DFT results

## RuIr3 in Pm-3m, on the lattice of FeIr3
MS2 results
computed bandgap: 0.00 eV

## Sn₃SiS₄Se₄ in P2/m, monoclinic, constrained to the Sn₃GeS₄Se₄ lattice
GW (G₀W₀@r2SCAN) results
computed minimum direct energy gap: 1.885 eV

## CrN in P63/mmc
PBEsol results
formation enthalpy: -0.76 eV per atom
experiment: CrN (Fm-3m): formation enthalpy -123.1 kJ/mol (298 K)

## Ga₇AlTe₃Se₅ in P3m1, trigonal, 8 GPa
HSE06+D3 results
lattice parameter a: 3.723 Å
unit-cell parameter c: 30.25 Å
theoretical density: 5.913 g/cm3
mean nearest-neighbour (NN) spacing: 2.424 Å
minimum first-shell coordination distance d_min of Se: 2.407 Å
distance from selenium to the furthest atom in its first coordination sphere: 2.431 Å

## Zr2WS2Se4 in P3m1
rev-vdW-DF2 results
density of states within about 0.2 eV of the Fermi energy: 0.280 states/eV per atom

## CrMn3Ni2 in Amm2, +2.4% biaxial strain in the (001) plane
rMS-RPBEl results
computed bandgap: 0.00 eV

## Cs₂NaInF₆ double perovskite
PBEsol results
bulk modulus: 38 GPa

## NiTiO₃ in R32, rhombohedral, biaxial ε_∥ = -4.5%, (0001) plane
rigid-ion Morse (force field) results
remark: not the ground state
E_strained − E_unstrained: 57.17 meV/atom
mean biaxial stress (tension positive): -21.19 GPa

## ScCr₄C₄ in I4/m, tetragonal, 6 GPa
r2SCAN results
density of states within about 0.2 eV of the Fermi energy: 0.733 states/eV per atom

## CoGa₂SSe₃ in P1, triclinic
mBJ results
remark: not the ground state; doubtful
electron effective mass m*: 2.40 m_e

## Pb₂SiTeSe₃ in P2₁/m, monoclinic
PET-MAD-S 1.6 (machine-learned potential) results
remark: without LO-TO splitting
highest-frequency Γ mode without LO–TO splitting: 426 cm^-1

## TiAg₆Al₅ in Cmmm, orthorhombic
PET-OMat-S (machine-learned potential) results
V/N: 16.9 Å3/atom

## C₄H₄O₂ in P1̄, triclinic, 4 GPa
HSE06+D3 results
distance from oxygen to the furthest atom in its first coordination sphere: 1.238 Å
relative volume variation: -18.10 %

## MgTiIrGa in F-43m
HSE06 results
computed bandgap: 1.65 eV

## IrS₂ in R3̄m, rhombohedral
rev-vdW-DF2 results
V/N: 18.8 Å3/atom
experiment: IrS2 (Pnma): volume 16.54 Å³/atom (diffraction)

## K2CaZrSe4 in P2/m
r2SCAN results
formation enthalpy: -1.77 eV per atom

## Y₃Ga₅O₁₂ garnet
PBEsol results
formation enthalpy: -2.64 eV per atom

## MgGa6Al in P4/mmm, at 10 GPa
AM05 results
density of states within about 0.2 eV of the Fermi energy: 0.344 states/eV per atom

## YLuO3 in Pnma, +1.5% biaxial strain in the (100) plane
r2SCAN results
distance from lutetium to the furthest atom in its first coordination sphere: 2.301 Å
out-of-plane strain normal to (100): -0.965 %

## Sn₂PtSe₆ in P3̄m1, trigonal
rev-vdW-DF2 results
bulk modulus: 39 GPa

## C₂₆H₁₂S₈ in P1̄, triclinic
HSE06+D3(BJ) results
remark: doubtful: it includes the strain energy of another functional's geometry
formation enthalpy: 0.11 eV per atom

## Rh₂CoAgAl₄ in R3̄m, rhombohedral
PET-OMat-S (machine-learned potential) results
bulk modulus: 154 GPa

## Ce₂SnO in P4/nmm, tetragonal
PBEsol results
theoretical density: 7.365 g/cm3
mean nearest-neighbour (NN) spacing: 2.562 Å
lattice parameter a: 4.575 Å
unit-cell parameter c: 8.940 Å
average Ce-site bond length (first coordination sphere): 2.389 Å

## In₅Ga₃Sb₈ in C2/m, monoclinic
BEEF-vdW results
computed bandgap: 0.00 eV